Q: What does SevenNet-0 (machine-learned potential) give for Ti2NiAu [P4mm]?
A: The compression modulus is 143 GPa.

Q: What does SevenNet-l3i5 (machine-learned potential) give for CsZnCdBO3Cl2 [#146]?
A: The compression modulus is 24 GPa.

Q: What does DFT-PBEsol give for Si2SO3 [#5]?
A: The compression modulus is 29 GPa.

Task: estimate the MACE-MPA-0 (machine-learned potential) result for Mn2Ga3 [#83].
Answer: compression modulus 90 GPa

Q: What does PET-MAD-S 1.6 (machine-learned potential) give for YLuF6 [#225]?
A: The compression modulus is 82 GPa.

Q: What does DFT-PBEsol give for CoAg2Al2 [I4mm]?
A: The compression modulus is 126 GPa.

Q: What does SevenNet-l3i5 (machine-learned potential) give for La4YSe5 [#87]?
A: The compression modulus is 74 GPa.

Task: estimate the MACE-MPA-0 (machine-learned potential) result for Sc2TaCo3 [P4/mmm].
Answer: compression modulus 133 GPa

Task: estimate the SevenNet-l3i5 (machine-learned potential) result for Cs3Na3As2 [R-3m].
Answer: compression modulus 12 GPa

Q: What does PET-OMat-S (machine-learned potential) give for Ba2SrAl2As4 [#12]?
A: The compression modulus is 36 GPa.

Q: What does DFT-PBEsol give for ordered PbS0.5Se0.5 [#65]?
A: The compression modulus is 57 GPa.

Q: What does PET-OMAD-S (machine-learned potential) give for Sr4Pd3Au5Sn2Ge6 [Fmm2]?
A: The compression modulus is 80 GPa.

Q: What does DFT-HSE06 give for zinc blende ScN?
A: The compression modulus is 152 GPa.
When ScN (Fm-3m) is measured, the bulk modulus is 221 GPa (powder, synchrotron XRD in a diamond anvil cell to 53.9 GPa).

Q: What does r²SCAN+D3(BJ) give for ordered In0.5Al0.25Ga0.25Se0.75Te0.25 [#6]?
A: The compression modulus is 26 GPa.

Q: What does DFT-PBEsol give for Mg2Ir3Zn3 [#38]?
A: The compression modulus is 158 GPa.

Q: What does DFT-r2SCAN give for LiCd2GaS4 [I-42m]?
A: The compression modulus is 53 GPa.

Task: estimate the PET-MAD-S 1.6 (machine-learned potential) result for NbCu2 [#194].
Answer: compression modulus 187 GPa

Task: estimate the DFT-PBEsol result for Au2Sn2Sb [#36].
Answer: compression modulus 53 GPa

Task: estimate the SevenNet-0 (machine-learned potential) result for YSc2In3N6 [#8].
Answer: compression modulus 166 GPa

Q: What does EAM (force field) give for Ti4Ag7Au [#107]?
A: The compression modulus is 100 GPa.

Q: What does SevenNet-0 (machine-learned potential) give for ordered In0.6Al0.1Ga0.3P [#5]?
A: The compression modulus is 63 GPa.

Task: estimate the DFT-PBEsol result for ordered ZnSn0.5Si0.5N2 [#31].
Answer: compression modulus 177 GPa

Task: estimate the EAM (force field) result for WMo10 [C2/m].
Answer: compression modulus 273 GPa

Q: What does DFT-PBEsol give for Hf2RuGe2 [#127]?
A: The compression modulus is 177 GPa.

Q: What does PET-OMat-S (machine-learned potential) give for LaPuBr6 [#147]?
A: The compression modulus is 26 GPa.

Task: estimate the SevenNet-l3i5 (machine-learned potential) result for LaHfNbN3 [P21/m].
Answer: compression modulus 195 GPa

Task: estimate the PET-MAD-S 1.6 (machine-learned potential) result for Fr2KI3 [#164].
Answer: compression modulus 10 GPa

Task: estimate the EAM (force field) result for Pt2AuCu [#166].
Answer: compression modulus 203 GPa

Task: estimate the DFT-PBEsol result for Ag3Cu2 [P4mm].
Answer: compression modulus 132 GPa

Q: What does MACE-MPA-0 (machine-learned potential) give for La4CuPdSn8 [#8]?
A: The compression modulus is 63 GPa.

Task: estimate the MACE-MPA-0 (machine-learned potential) result for SbAs3N4O4 [#1].
Answer: compression modulus 23 GPa

Task: estimate the EAM (force field) result for CoPdNi2 [#160].
Answer: compression modulus 151 GPa